r2SCAN gives tetragonal NdHgAsO [P4/nmm, #129] an energy of formation of -1.72 eV per atom. r2SCAN+rVV10 gives Be2TeSe [P41212] a net moment of 0.00 μB per atom. an estimate of Ce³⁺'s light (r2SCAN+U ΔSCF and a learned potential's force constants, scaled to measurement) gives monoclinic Li3GdI6 [C2/m, #12] an estimated energy of Ce³⁺'s 5d-4f emission of 3.12 eV. r2SCAN predicts that a (11-28)-oriented hexagonal ScReC2 surface [P63/mmc, #194] has a surface energy of 2.51 J/m². r2SCAN gives the (211) surface of Ba2Fe2O5 [P4/mmm] a surface energy of 0.83 J/m². an estimate of Ce³⁺'s light (r2SCAN+U ΔSCF and a learned potential's force constants, scaled to measurement) gives olivine-type Ca2SiSe4 an estimated energy of Ce³⁺'s 5d-4f emission of 2.22 eV. r2SCAN for the defects, against the other code's G0W0 band edges predicts that tetragonal BaSrO2 [P4/mmm, #123] has a p-type doping limit above G0W0's valence-band top of 0.62 eV and a n-type doping limit below G0W0's conduction-band bottom of 0.40 eV. r2SCAN predicts that tetragonal KTa14Nb4Se4 [P4/mmm, #123] has a volume of 19.9 Å³ per atom. r2SCAN+U+rVV10 gives a (101)-oriented orthorhombic CuMg(OH)3 surface [P212121, #19] a surface energy of 0.66 J/m². r2SCAN gives tetragonal Zr2Ge2PS [P4/nmm, #129] a net moment of 0.00 μB per atom. HSE06+D3 predicts that BiB3O6 [Pca21] has a calculated least direct gap of 5.57 eV, a calculated band gap with spin-orbit coupling of 4.42 eV, a density of 6.51 g/cm³ and an energy above competing phases of -38 meV/atom. In experiments on BiB3O6 (C2), the band gap is 4.55 eV (single crystal). In experiments on BiB3O6 (C2), the density is 4.896 g/cm³. DD-r2SCANH with spin-orbit coupling gives spinel Y2CdSe4 [Fd-3m, #227] a calculated band gap of 1.77 eV. r2SCAN+rVV10 gives orthorhombic NH4InSeS [P212121, #19] a volume of 15.2 Å³ per atom. r2SCAN predicts that orthorhombic K2PdSe2 [Immm, #71] has a net moment of 0.00 μB per atom. r2SCAN predicts that Ti29O14N21 [R-3] has a shear modulus of 119 GPa and a Young's modulus of 290 GPa. LAK gives trigonal BaCa2P2 [P-3m1, #164] a net moment of 0.00 μB per atom.